PBEsol predicts that ScVN2 (scandium vanadium nitride) (space group #166) (remark: without LO-TO splitting) has a highest optical phonon frequency at Γ of 652 cm^-1.
HSE06 predicts that AgCoP (space group F-43m) has a magnetic moment per atom of 0.69 μB per atom.
r²SCAN gives In4GaAs5 (indium gallium arsenide) (space group #44) an atomic volume of 27.3 Å³/atom.
PBEsol predicts that Cs3Au2I (space group Immm) (-1% uniaxial strain along [001]) has a softest optical mode frequency at q = 0 (negative if unstable) of 24.90 cm^-1.
LDA gives BaCdCu2Hg (space group F222) a DOS within ~0.4 eV of E_F of 0.503 states/eV per atom.
PBEsol+DMFT gives HfNi2B2 (hafnium nickel boride) (space group #139) a maximum long-time d-shell magnetic moment in the paramagnetic phase of 0.087 μ_B, a largest unscreened (instantaneous) d-shell local moment of 1.074 μ_B and a quasiparticle mass enhancement of 1.187.
optB86b-vdW predicts that the Ti-Au-Al compound TiAuAl (space group #189) has an atomic volume of 16.5 Å³/atom.
PBEsol gives Ga3Al2As5 (gallium aluminum arsenide) (space group #119) a softest optical mode frequency at q = 0 (negative if unstable) of 59.08 cm^-1, an average lattice thermal conductivity at room temperature of 28.90 W/mK, a lattice thermal conductivity perpendicular to the c axis at room temperature of 32.68 W/mK and an average κ_L at room temperature (isotopically pure) of 29.27 W/mK.
PBEsol gives the Pt-Al compound Pt2Al3 (space group #164) a formation energy from the elements of -1.00 eV/atom. In experiments on it, the formation enthalpy is -475 kJ/mol (quoted from the de Boer and Pretorius compilations).
optB88-vdW predicts that CuAuCdSnTe4 (space group #82) has a theoretical energy gap of 0.00 eV.
HSE06 gives BaCa (space group P-3m1) an atomic volume of 54.8 Å³/atom.
PBEsol predicts that TaW2MoP4 (tantalum tungsten molybdenum phosphide) (space group #5) has a formation energy from the elements of -0.69 eV/atom.